DFT results

At the r²SCAN+rVV10 level, rock salt GaN with Ca on 25% of the cation sites and Ta on 12.5% of the cation sites (stress-free, one quasi-random Ga30Ca12Ta6N48 cell) (remark: not checked against measurements) shows a unit-cell parameter a of 4.521 Å.
According to LDA, polar orthorhombic HfO2 (space group Pca2_1) with 6.25% of the cations replaced by Y and 6.25% by Ta (cell and ions relaxed to zero stress, single Hf28Y2Ta2O64 SQS cell) (remark: not checked against measurements) has a unit-cell parameter a of 5.189 Å, a b-axis length of 4.989 Å and a lattice constant c of 5.009 Å.
At the r²SCAN level, wurtzite Al0.75Sc0.25N carrying Zn on the cation sublattice at 8.33% site occupancy and O on the anion sublattice at 8.33% site occupancy (cell and ions relaxed to zero stress, single Al32Sc12Zn4N44O4 SQS cell) (remark: not checked against measurements) shows a unit-cell parameter a of 3.231 Å and a lattice constant c of 5.031 Å.
According to r²SCAN, Al0.67Sc0.33N, layered hexagonal, buckling suppressed by constraint, Y dopant on 2.08% of cation sites (cell and ions relaxed to zero stress, single Al31Sc16YN48 SQS cell) (remark: not checked against measurements) has a unit-cell parameter a of 3.451 Å and a lattice constant c of 4.302 Å.
According to r²SCAN, Co2YSi2 (space group No. 139) has an a-axis lattice constant of 3.8525 Å and a lattice parameter c of 9.7246 Å. In experiments on it, a = 3.888, c = 9.734 Å (powder, X-ray diffraction).
According to PBEsol, Al0.67Sc0.33N, layered hexagonal, buckling suppressed by constraint, In dopant on 12.5% of cation sites (cell and ions relaxed to zero stress, single Al26Sc16In6N48 SQS cell) (remark: not checked against measurements) has a unit-cell parameter a of 3.486 Å and a lattice constant c of 4.368 Å.
At the LDA level, TiO2:Mg (rutile, 1 Mg_Ti + 1 V_O in 16 f.u.) (stress-free Cm structure, most stable atomic arrangement found, ideal rutile cell setting (a ≤ b)) (remark: not checked against measurements) shows a cell parameter a of 4.558 Å, a cell length b of 4.558 Å, a lattice parameter c of 2.931 Å, a V/f.u. of 30.44 Å³ and a largest cell-angle deviation Δθ_max from 90° of 0.8 °.
According to r²SCAN+rVV10, polar o-Hf0.5Zr0.5O2 with 6.25% of the cations replaced by Be and 3.12% of the O sites left vacant as compensation (cell and ions relaxed to zero stress, single Hf15Zr15Be2O62 SQS cell) (remark: not checked against measurements) has a unit-cell parameter a of 5.239 Å, a b-axis length of 5.037 Å and a lattice constant c of 5.081 Å.
According to RPBE, germanium (space group No. 227) has an a-axis lattice constant of 5.818 Å.
At the LDA level, ZnO, layered hexagonal, buckling suppressed by constraint, Mg dopant on 41.7% of cation sites (cell and ions relaxed to zero stress, single Zn28Mg20O48 SQS cell) (remark: not checked against measurements) shows a unit-cell parameter a of 3.414 Å and a lattice constant c of 4.273 Å.
At the PBEsol level, zinc blende Al0.67Sc0.33N with In on 8.33% of the cation sites (stress-free, one quasi-random Al28Sc16In4N48 cell) (remark: not checked against measurements) shows a unit-cell parameter a of 4.580 Å.
According to LDA, hexagonal wurtzite AlN having Be on 12.5% of its cation sites and compensating vacancies on 4.17% of its N sites (cell and ions relaxed to zero stress, single Al42Be6N46 SQS cell) (remark: not checked against measurements) has a unit-cell parameter a of 3.074 Å and a lattice constant c of 4.906 Å.
According to LDA, AlN, layered hexagonal, buckling suppressed by constraint, Y dopant on 4.17% of cation sites (cell and ions relaxed to zero stress, single Al46Y2N48 SQS cell) (remark: not checked against measurements) has a unit-cell parameter a of 3.306 Å and a lattice constant c of 4.151 Å.
At the LDA level, (Ca, Ti) co-doped layered hexagonal AlN with 25% Ca and 25% Ti on the cation sites, layers held flat (cell and ions relaxed to zero stress, single Al24Ca12Ti12N48 SQS cell) (remark: not checked against measurements) shows a unit-cell parameter a of 3.481 Å and a lattice constant c of 4.316 Å.
According to PBEsol, zinc blende AlN with In on 50% of the cation sites (stress-free, one quasi-random Al24In24N48 cell) (remark: not checked against measurements) has a unit-cell parameter a of 4.672 Å.
At the r²SCAN level, wurtzite ZnO ((0001) film at +3% biaxial strain) (remark: not checked against measurements) shows a unit-cell parameter a of 3.333 Å and a lattice constant c of 5.036 Å.
At the LDA level, layered hexagonal (held flat) Al0.75Sc0.25N with La on 8.33% of the cation sites (clamped to the wurtzite phase's (0001) plane at +2% biaxial strain, one quasi-random Al32Sc12La4N48 cell) (remark: not checked against measurements) shows a unit-cell parameter a of 3.337 Å and a lattice constant c of 4.493 Å.
According to PBEsol, a (001)-oriented TiO2/SnO2 superlattice in the rutile structure (7 and 1 cation planes in turn, stress-free, space group Pmna, the ideal rutile cell's axes a ≤ b) (remark: not checked against measurements) has a cell parameter a of 4.621 Å, a cell length b of 4.621 Å, a lattice parameter c of 2.976 Å, a V/f.u. of 31.77 Å³ and a largest cell-angle deviation Δθ_max from 90° of 0.3 °.
According to r²SCAN+rVV10, Sr5Ti4O13 (Ruddlesden-Popper) ((001) film at -0.5% biaxial strain, space group Ccce, the ideal Ruddlesden-Popper cell's axes a ≤ b) (remark: not checked against measurements) has a cell parameter a of 3.873 Å, a cell length b of 3.873 Å, a lattice parameter c of 36.016 Å, a V/f.u. of 270.17 Å³ and an average cation–anion–cation bond angle between linked octahedra of 175.9 °.
According to LDA, La,Sc-codoped polar orthorhombic (Pca2_1) Hf0.5Zr0.5O2 with La on 6.25% and Sc on 6.25% of the cation sites and compensating vacancies on 3.12% of the O sites (cell and ions relaxed to zero stress, single Hf14Zr14La2Sc2O62 SQS cell) (remark: not checked against measurements; the polar phase is strongly distorted) has a unit-cell parameter a of 5.168 Å, a b-axis length of 5.039 Å and a lattice constant c of 5.079 Å.
According to LDA, layered hexagonal (held flat) GaN with Gd on 50% of the cation sites (stress-free, one quasi-random Ga24Gd24N48 cell) (remark: not checked against measurements) has a unit-cell parameter a of 3.659 Å and a lattice constant c of 4.846 Å.
According to PBEsol, Zn-Zr co-doped wurtzite GaN with 8.33% Zn and 8.33% Zr on the cation sites ((0001) thin film under -2% biaxial strain, one quasirandom Ga40Zn4Zr4N48 supercell) (remark: not checked against measurements) has a unit-cell parameter a of 3.162 Å and a lattice constant c of 5.270 Å.
According to r²SCAN+rVV10, GaN:Zn (rock salt, 18.8 cation% Zn, 6.25% of N sites vacant for charge compensation) (cell and ions relaxed to zero stress, single Ga39Zn9N45 SQS cell) (remark: not checked against measurements) has a unit-cell parameter a of 4.252 Å.
At the LDA level, perovskite SrTiO3 with 1 Ti replaced by Hf in a supercell of 4 formula units (coherent epitaxial (001) film on SrMoO3 substrate, space group P1, axes a_pc ≤ b_pc) (remark: not checked against measurements; for one orientation of the dopants) shows a cell parameter a of 3.919 Å, a cell length b of 3.919 Å, a lattice parameter c of 3.910 Å, a V/f.u. of 60.05 Å³, an average cation–anion–cation bond angle between linked octahedra of 165.5 ° and a largest cell-angle deviation Δθ_max from 90° of 0.2 °.
At the r²SCAN+rVV10 level, Sn-alloyed anatase TiO2 with 2 Sn on the Ti sublattice per 8 formula units (one SQS supercell relaxed to zero stress, C2/m symmetry, parent anatase axes, a ≤ b) (remark: not checked against measurements) shows a cell parameter a of 3.806 Å, a cell length b of 3.825 Å, a lattice parameter c of 9.826 Å and a V/f.u. of 35.76 Å³.
According to LDA, polar orthorhombic (Pca21) HfO2 with Bi on 6.25% of the cation sites and compensating vacancies on 1.56% of the O sites (stress-free, one quasi-random Hf30Bi2O63 cell) (remark: not checked against measurements) has a unit-cell parameter a of 5.214 Å, a b-axis length of 4.994 Å and a lattice constant c of 5.032 Å.
According to LDA, AlN, layered hexagonal, buckling suppressed by constraint, B dopant on 16.7% of cation sites (cell and ions relaxed to zero stress, single Al40B8N48 SQS cell) (remark: not checked against measurements) has a unit-cell parameter a of 3.114 Å and a lattice constant c of 4.422 Å.
According to LDA, Pca2₁ ZrO2 with 12.5% Ce on the cation sites ((111) thin film under 0% biaxial strain, one quasirandom Zr28Ce4O64 supercell) (remark: not checked against measurements) has a unit-cell parameter a of 5.239 Å, a b-axis length of 5.073 Å and a lattice constant c of 5.097 Å.
According to r²SCAN+rVV10, Mg-Zr co-doped wurtzite GaN with 16.7% Mg and 16.7% Zr on the cation sites ((0001) thin film under +2% biaxial strain, one quasirandom Ga32Mg8Zr8N48 supercell) (remark: not checked against measurements) has a unit-cell parameter a of 3.352 Å and a lattice constant c of 5.110 Å.
According to PBEsol, zinc-blende Al0.67Sc0.33N doped with 6.25% Ca on the cation sublattice and compensated by 2.08% vacancies on the N sublattice (cell and ions relaxed to zero stress, single Al29Sc16Ca3N47 SQS cell) (remark: not checked against measurements) has a unit-cell parameter a of 4.587 Å.
At the LDA level, polar o-Hf0.5Zr0.5O2 with 6.25% of the cations replaced by Er and 1.56% of the O sites left vacant as compensation ((111) thin film under +2% biaxial strain, one quasirandom Hf15Zr15Er2O63 supercell) (remark: not checked against measurements) shows a unit-cell parameter a of 5.242 Å, a b-axis length of 5.053 Å and a lattice constant c of 5.075 Å.
At the r²SCAN+rVV10 level, perovskite BaTiO3 with 3 Ba replaced by Ca in a supercell of 8 formula units (orthorhombic Pmm2, single special quasirandom structure, stress-free, pseudocubic axes a ≤ b ≤ c) (remark: not checked against measurements) shows a cell parameter a of 3.905 Å, a cell length b of 3.908 Å, a lattice parameter c of 4.050 Å and a V/f.u. of 61.81 Å³.